Computed values

We ran isotropic Eliashberg theory in PBEsol on Lu3Al [Pm-3m] and found that its Tc (isotropic Migdal–Eliashberg) is 0.2 K.
When trigonal RbBe₂F₅ [P321] is calculated with r2SCAN, the formation enthalpy is -3.42 eV atom⁻¹.
We ran HSE06 on orthorhombic NaGe₂N₃ [Cmc2₁] and found that its computed direct gap Eg^dir is 4.13 eV.
We ran r2SCAN on orthorhombic Ba2SiO4 [Pnma] and found that its computed bandgap is 5.40 eV.
We ran PBEsol on orthorhombic Zr₃InN [Cmcm] (wavelength: 633, thickness: 10) and found that its lowest principal plasma energy is 2.26 eV, its ratio of the second-largest to the largest principal plasma energy is 0.60, its reflectance (633 nm) is 52 %, its plasmonic figure of merit −ε′/ε″ at 633 nm is 0.00, its CIELAB lightness is 76 and its color coordinate a* is 0.00.
When monoclinic PbTa₂V₂O₁₁ [Cm] is calculated with r2SCAN, the formation enthalpy is -2.67 eV atom⁻¹.
When rhombohedral ScOCl [R-3m] is calculated with HSE06, the computed direct gap Eg^dir is 5.96 eV.
We ran r2SCAN on TlLuTe2 [R-3m] and found that its ion-clamped dielectric constant is 8.99.
We ran r2SCAN+rVV10 on tetragonal BaCd₂Ge₂ [I4/mmm] and found that its formation enthalpy is -0.44 eV atom⁻¹.
We ran r2SCAN+rVV10 on trigonal Pb₂Fe(CN)₆ [P-3] and found that its formation enthalpy is 0.17 eV atom⁻¹.
We ran G₀W₀@r2SCAN on NaTaO3 [R3c] and found that its minimum direct G0W0 band gap (r2SCAN starting point) is 4.84 eV and its difference between the direct and fundamental band gaps (G0W0 from r2SCAN) is 0.00 eV. In the lab, NaTaO3 (orthorhombic, Pnma) shows a band gap of 4.1 eV (direct).
When rhombohedral TlPd₂S₃ [R-3m] is calculated with r2SCAN+rVV10 (remark: without LO-TO splitting), the highest phonon wavenumber at q = 0 (without LO–TO splitting) is 323 cm-1.
When Ni3Sb [I4/mmm] is calculated with r2SCAN, the average volume per atom is 12.6 Å3/atom. Experimentally, Ni3Sb (Pmmn) has a volume of 13.02 Å³/atom (diffraction).
We ran HSE06, on the structure from r2SCAN+rVV10, of the electrons alone, at long wavelengths on orthorhombic KBF₄ and found that its refractive index from the HSE06 hybrid functional is 1.349 and its HSE06 birefringence is 0.002. When it is measured, the refractive index is 1.3 (avogadrite, at 589 nm) and the size of the birefringence is 0.001.
We ran r2SCAN on LaAgSn2O6 [Pmn21] and found that its theoretical density is 7.43 g/cc, its energy relative to competing phases is 94 meV per atom and its cohesive energy (E_coh) is 5.07 eV atom⁻¹.
We ran r2SCAN on tetragonal ZrTiO₄ [I4₁/amd] and found that its magnetic moment is 0.00 μ_B/atom.